Computed values

crystal  symmetry  system  method  remark  result  observed
rock-salt barium sulfide  -  -  PET-MAD-S 1.6+D3(BJ) (machine-learned potential)  -  formation energy -2.55 eV atom⁻¹  formation enthalpy = -460 kJ/mol (298 K, tabulated standard enthalpy)
cubic ordered In0.75Ga0.25P  P-43m  -  HSE06@PBE  -  calculated minimum direct energy gap 1.286 eV  In0.75Ga0.25P (P63mc): band gap = 1.6 eV (nanostructure, 10 K, photoluminescence assigned to band-to-band emission)
tetragonal ordered Ge0.5Si0.5S2  I-4  -  DFT-PBEsol  -  formation energy -0.51 eV atom⁻¹  -
monoclinic Hf2ZrGeO8  P2/m  -1% (001) biaxial strain  MACE-MPA-0 (machine-learned potential)  -  V/N 12.0 Å^3/atom  -
tetragonal RuCuAl2  P4/mmm  -  DFT (r2SCAN)  -  V/N 13.1 Å^3/atom  -
InGaS2  P-6m2  +2.25% biaxial strain in the (0001) plane  PET-OMat-S+D3(BJ) (machine-learned potential)  -  V/N 24.6 Å^3/atom  -
rhombohedral Li8HfO6  R-3  -  PET-OMat-S+D3(BJ) (machine-learned potential)  -  softest optical mode frequency at q = 0 (negative if unstable) 202.7 cm⁻¹  -
orthorhombic NbMo3Se8  Pmm2  -0.75% (001) biaxial strain  GFN1-xTB (tight binding)  doubtful: it relaxed to a cell whose proportions differ from the given one's by over 8%  near-Fermi-level density of states (DOS, window half-width ≈ 0.4 eV) 0.318 states/eV per atom; strain energy 0.740 meV atom⁻¹; mean in-plane stress σ∥ (positive = tensile) -0.883 GPa  -